crystal  symmetry  case  functional  remark  result  measured
GaB₂NAs₂  P3m1, no. 156  -  SCAN+rVV10  -  theoretical largest Eg near the Fermi energy 0.214 eV; theoretical energy of the lowest unoccupied state relative to the highest occupied state 0.214 eV  -
Zn₃Ga₂Ge₃N₈  P4̄, no. 81  -  WC  -  theoretical largest Eg near the Fermi energy 1.334 eV; theoretical energy of the lowest unoccupied state relative to the highest occupied state 1.334 eV  -
LaNiO₆At  P312, no. 149  -  r2SCAN  -  theoretical largest Eg near the Fermi energy 0.397 eV; theoretical energy of the lowest unoccupied state relative to the highest occupied state 0.397 eV  -
H4CoO2Br2  C2/m  neutral Co-on-Br antisite, 27-atom cell  HSE12s  doubtful  theoretical largest Eg near the Fermi energy 2.675 eV  -
ordered Ge₀.₃₇₅Si₀.₆₂₅  I4̄2m, no. 121  point defect Ge_{Si}⁰ (next to 3 Ge and 1 Si), 64-atom supercell  DSH  -  theoretical largest Eg near the Fermi energy 1.042 eV; theoretical energy of the lowest unoccupied state relative to the highest occupied state 1.042 eV  -
cesium nickel bromide  P6₃/mmc, no. 194  -  HSE06  -  theoretical largest Eg near the Fermi energy 3.373 eV; theoretical energy of the lowest unoccupied state relative to the highest occupied state 3.373 eV; highest spin moment of any atom 1.611 μB  -
osmium tetrabromide  Cmmm, no. 65  -  mBEEF  -  theoretical largest Eg near the Fermi energy 0.640 eV; theoretical energy of the lowest unoccupied state relative to the highest occupied state 0.640 eV  -
calcium sulfate  P6₄22, no. 181  -  HSE06  -  theoretical largest Eg near the Fermi energy 7.571 eV; theoretical energy of the lowest unoccupied state relative to the highest occupied state 7.571 eV  -
CaIn2PbBr6  R3  -  rVV10  -  theoretical largest Eg near the Fermi energy 2.864 eV; theoretical energy of the lowest unoccupied state relative to the highest occupied state 2.864 eV  -
Mg₂Zn₅S₇  R3m, no. 160  point defect Ag_{Mg} (site 2 of 2), 1 of 6 replaced  rev-vdW-DF2  -  theoretical largest Eg near the Fermi energy 1.941 eV; theoretical energy of the lowest unoccupied state relative to the highest occupied state 0.000 eV  -
RbKAuBi  Ama2, no. 40  point defect Sn_{Bi}, 1 of 8 replaced  HSE06  doubtful  theoretical largest Eg near the Fermi energy 0.630 eV  -
TlGaF₆  R3̄, no. 148  -  PBEsol  -  theoretical largest Eg near the Fermi energy 2.868 eV; theoretical energy of the lowest unoccupied state relative to the highest occupied state 2.868 eV  -
Ca₄PdO₆  R3̄c, no. 167  point defect K_{Ca} (6-fold site), 1 of 16 replaced  HSE06  -  theoretical largest Eg near the Fermi energy 3.433 eV; theoretical energy of the lowest unoccupied state relative to the highest occupied state 0.000 eV  -
Cs₃LaI₆  P4₂/m, no. 84  point defect Se_{I} (5-fold site), 1 of 24 replaced  LDA  -  theoretical largest Eg near the Fermi energy 2.211 eV; theoretical energy of the lowest unoccupied state relative to the highest occupied state 0.567 eV  -
sodium triniobate  Pmmn, no. 59  point defect Zr_{Nb} (4-fold site), 1 of 12 replaced  HISS  doubtful  theoretical largest Eg near the Fermi energy 2.353 eV  -
ilmenite-type magnesium titanate  -  -  WC  -  theoretical largest Eg near the Fermi energy 3.615 eV; theoretical energy of the lowest unoccupied state relative to the highest occupied state 3.615 eV  band gap = 3.7 eV (298 K)
GeCu2O4  C2/c  Ag substituting for Cu, 1 in 8  MN15  doubtful: a hybrid seldom loses a moment, so this one has probably kept a false state from its start  theoretical largest Eg near the Fermi energy 3.599 eV; theoretical energy of the lowest unoccupied state relative to the highest occupied state 3.599 eV; total spin moment per cell 0.000 μB; highest spin moment of any atom 0.711 μB  -
cadmium pyroborate  P1̄, no. 2  point defect Al_{Cd} (site 2 of 2), 1 of 8 replaced  r2SCAN+D4  -  theoretical largest Eg near the Fermi energy 2.970 eV; theoretical energy of the lowest unoccupied state relative to the highest occupied state 0.000 eV  -
BaPb₂S₃  P3̄m1, no. 164  point defect V_{Pb}⁰, 24-atom supercell  HSE06  -  theoretical largest Eg near the Fermi energy 1.264 eV; theoretical energy of the lowest unoccupied state relative to the highest occupied state 0.747 eV  -
MgCd3Zn4O8  Pm  S substituting for O (site 8 of 8), 1 in 16  r2SCAN+D4  -  theoretical largest Eg near the Fermi energy 0.868 eV; theoretical energy of the lowest unoccupied state relative to the highest occupied state 0.868 eV  -
ilmenite-type MgGeO3  R-3  Co substituting for Mg, 1 in 8  r2SCANh  -  theoretical largest Eg near the Fermi energy 3.789 eV; theoretical energy of the lowest unoccupied state relative to the highest occupied state 3.789 eV; total spin moment per cell 3 μB; highest spin moment of any atom 2.653 μB  undoped MgGeO3 (Pbca): optical gap = 5.68 eV (polycrystal, 295 K, diffuse reflectance)
Zn₇Se₂Te₅  Cm, no. 8  point defect Bi_{Te} (site 1 of 5), 1 of 15 replaced  HSE06  -  theoretical largest Eg near the Fermi energy 0.937 eV; theoretical energy of the lowest unoccupied state relative to the highest occupied state 0.000 eV  -
In₅SnSb₃Te  P1, no. 1  point defect V_{Sb}⁰ (site 1 of 3), 30-atom supercell  HSE06  -  theoretical largest Eg near the Fermi energy 0.314 eV; theoretical energy of the lowest unoccupied state relative to the highest occupied state 0.000 eV  -
Rb₂AgCuBr₄Cl₂  I4/mmm, no. 139  point defect Hᵢ⁰, 40-atom supercell  PBEsol  -  theoretical largest Eg near the Fermi energy 1.587 eV; theoretical energy of the lowest unoccupied state relative to the highest occupied state 0.000 eV  -
Cd5S3Te2  Cm  -  HLE16  -  theoretical largest Eg near the Fermi energy 1.574 eV; theoretical energy of the lowest unoccupied state relative to the highest occupied state 1.574 eV  CdS0.6Te0.4 (alloy): optical gap = 1.54 eV (film, direct allowed transition, Tauc plot)
GeTe  -  Se substituting for Te in a sheet, 25% Se  r2SCAN  -  theoretical largest Eg near the Fermi energy 2.160 eV; theoretical energy of the lowest unoccupied state relative to the highest occupied state 2.160 eV  -
FeSi-type ruthenium monosilicide  P2₁3, no. 198  -  HSEsol  -  theoretical largest Eg near the Fermi energy 0.750 eV; theoretical energy of the lowest unoccupied state relative to the highest occupied state 0.750 eV  band gap = 0.26 eV (electrical transport)
AgIn₃As₂Se₂  P4̄m2, no. 115  -  HSE06  -  theoretical largest Eg near the Fermi energy 0.488 eV; theoretical energy of the lowest unoccupied state relative to the highest occupied state 0.488 eV  -
rock-salt yttrium nitride  -  -  DD-r2SCANH+SOC  -  theoretical largest Eg near the Fermi energy 1.150 eV; theoretical energy of the lowest unoccupied state relative to the highest occupied state 1.150 eV  band gap = 1.5 eV
Be2CuGaTe4  I-42m  -  PBEsol+D3(BJ)  -  theoretical largest Eg near the Fermi energy 0.857 eV; theoretical energy of the lowest unoccupied state relative to the highest occupied state 0.857 eV  -
CsCdN₃O₆  R3, no. 146  point defect S_{N}, x_S = 8.33%  HSE06  -  theoretical largest Eg near the Fermi energy 2.352 eV; theoretical energy of the lowest unoccupied state relative to the highest occupied state 2.352 eV; total spin moment per cell 1 μB; highest spin moment of any atom 0.174 μB  -
In₂Ga₂PAs₃  Fmm2, no. 42  -  RS-DDH  -  theoretical largest Eg near the Fermi energy 0.634 eV; theoretical energy of the lowest unoccupied state relative to the highest occupied state 0.634 eV  -